crystal & symmetry & system & functional & remark & calculated band gap [eV] & expt. \\
\hline
monoclinic Ru2MoZrAs2 & #11 & - & r²SCAN & - & 0.00 & - \\
zinc-blende CdTe & F-43m & start: r²SCAN & GW (G0W0 from r2SCAN) & - & 1.80 & band gap = 1.44 eV \\
monoclinic Tl5P3O10 & #5 & - & HSE06 & - & 4.17 & - \\
NpO3 & C2/m & - & r²SCAN & - & 1.06 & - \\
orthorhombic SnPt2Ac & #51 & - & r2SCAN+rVV10 & - & 0.00 & - \\
tetragonal HfHoN2 & #123 & - & r²SCAN & 4f levels left out & 0.00 & - \\
tetragonal InPt2Y2Lu3 & #121 & - & r²SCAN & - & 0.00 & - \\
tetragonal La3O4I & #123 & - & HSE06 & - & 4.02 & - \\
rhombohedral Sc2LiCsO4 & #160 & - & r²SCAN & - & 2.81 & - \\
rhombohedral LuRbO2 & #166 & - & GW (G0W0 from r2SCAN) & - & 5.82 & - \\
ScRh6P4 & P-6 & - & r²SCAN & - & 0.00 & - \\
Hf2As2S7 & Pm & - & HSE06 & - & 1.38 & - \\
tetragonal ZnYAsO & #129 & - & r2SCAN+rVV10 & - & 1.59 & band gap = 1.9 eV (optical) \\
tetragonal Ce2PbN2 & #139 & - & r²SCAN & - & 0.00 & - \\
trigonal Cu2Y2Li2P3 & #164 & - & r²SCAN & - & 0.00 & - \\
BaBe2O3 & Fddd & - & HSE06 & - & 5.74 & - \\